Calculated properties

r2SCAN meta-GGA predicts that Sn2Ge2Se2TeS (space group Pm) has a theoretical lowest direct band-gap energy E_dir of 0.902 eV.
WC predicts that Ga3N2As (space group P3m1) (biaxially strained by +0.5% in the (0001) plane) has a density of states within about 0.2 eV of the Fermi energy of 0.112 states/eV per atom.
In experiments on BN (hexagonal, AA' stacking, P63/mmc), the highest zone-centre phonon is 1366 cm⁻¹ (Raman spectroscopy). DFT-LDA gives BN (space group Fmm2) (remark: without LO-TO splitting) a highest-frequency Γ mode without LO–TO splitting of 1391 cm-1.
PET-MAD-S 1.6 (machine-learned potential) predicts that InAgTe2 (space group P-4m2) (1 GPa) has a frequency of the lowest Γ-point optical mode (negative values denote imaginary frequencies) of 29.59 cm-1.
DFT (PBE) predicts that HfCrW (space group Imma) has a ρ_calc of 13.78 g/cm³, a mean NN distance of 2.728 angstrom, a lattice constant a of 5.144 angstrom, a b lattice parameter of 5.311 angstrom, a unit-cell parameter c of 7.309 angstrom and a mean distance between the chromium site and the 6 closest atoms of 2.590 angstrom.
optB86b-vdW gives VMnAsP (space group P3m1) (4.5 GPa) a net magnetization of 0.35 μB/atom.
r2SCAN meta-GGA predicts that ordered Ta0.2Nb0.8N (space group Cm) ([001] axis strained uniaxially by -1%) has a cell volume per atom of 10.8 Å³ per atom.
PET-OMat-S+D3(BJ) (machine-learned potential) gives GeSnS3Se (space group P3m1) a G_H of 21.46 GPa, a VRH Young's modulus of 54.77 GPa, an elastic constant C11 of 120.3 GPa, an elastic constant C12 of 46.12 GPa, an elastic constant C13 of 15.72 GPa and an elastic constant C33 of 39.39 GPa.
DFT (PBE) gives Pt6HfSi6 (space group P6/mmm) (2.5 GPa) a theoretical electronic band gap of 0.00 eV.
DFT (PBE) gives AlNa2BC2 (space group P-6m2) (remark: doubtful: it includes the strain energy of another functional's geometry) a formation energy per atom of 0.35 eV per atom.
DFT (PBEsol) predicts that SnAl2BaO6 (space group R32) has a lattice constant a of 5.353 angstrom, a unit-cell parameter c of 13.38 angstrom, a ρ_calc of 6.091 g/cm³, a mean NN distance of 2.002 angstrom, a shortest center-to-vertex distance in the O coordination polyhedron of 1.853 angstrom and a maximum first-shell O–neighbour separation r_max of 2.064 angstrom.
PBE+D3(BJ) gives ordered W0.75Mo0.25Te2 (space group Pm) (0.5 GPa) a density of states within about 0.4 eV of the Fermi energy of 0.311 states/eV per atom.
r2SCAN meta-GGA gives MoNb3Ta2C6 (space group P3m1) a density of states within about 0.4 eV of the Fermi energy of 0.364 states/eV per atom.
MACE-MPA-0 (machine-learned potential) gives PbHf2SiO8 (space group I-4m2) (remark: without LO-TO splitting) a highest-frequency Γ mode without LO–TO splitting of 897 cm-1.
DFT (PBEsol) predicts that half-Heusler PdMnSb (remark: without LO-TO splitting) has a highest-frequency Γ mode without LO–TO splitting of 194 cm-1.
DFT (PBE) predicts that Y2MgS4 (space group P-6m2) (with the lattice vectors of MgY2Se4) has an ε_s of 19.5.
PW91 gives PbCdPt (space group F-43m) a density of states within about 0.4 eV of the Fermi energy of 0.412 states/eV per atom.
SevenNet-l3i5 (machine-learned potential) predicts that SnGeSiO6 (space group P2) has a cell volume per atom of 17.6 Å³ per atom.
revTPSS predicts that AlZr (space group P4/mmm) ([001] axis strained uniaxially by -0.8%) has a density of states within about 0.2 eV of the Fermi energy of 0.743 states/eV per atom, an avg. Fermi velocity v_F of 4.891 10⁵ m/s, a strain energy E_s of 0.370 meV per atom and a uniaxial stress (tension positive) of -0.907 GPa.
DFT (PBEsol) gives Al2Ga4P5As (space group Cm) (biaxially strained by +2% in the (001) plane) a cell volume per atom of 21.1 Å³ per atom.
DFT (PBE) predicts that SnPbAg2Se4 (space group I-4) has a CBM effective mass of 0.41 m₀.
r2SCAN meta-GGA predicts that PtIrW5Nb (space group Pmm2) has a cell volume per atom of 15.9 Å³ per atom.
HSE06@PBE predicts that Ge3SSeTe (space group P3m1) (-2.25% biaxial strain in the (11-20) plane) has a theoretical lowest direct band-gap energy E_dir of 0.760 eV.
rigid-ion Morse (force field) predicts that MgCoO2 (space group Ama2) (remark: without LO-TO splitting) has a highest-frequency Γ mode without LO–TO splitting of 671 cm-1.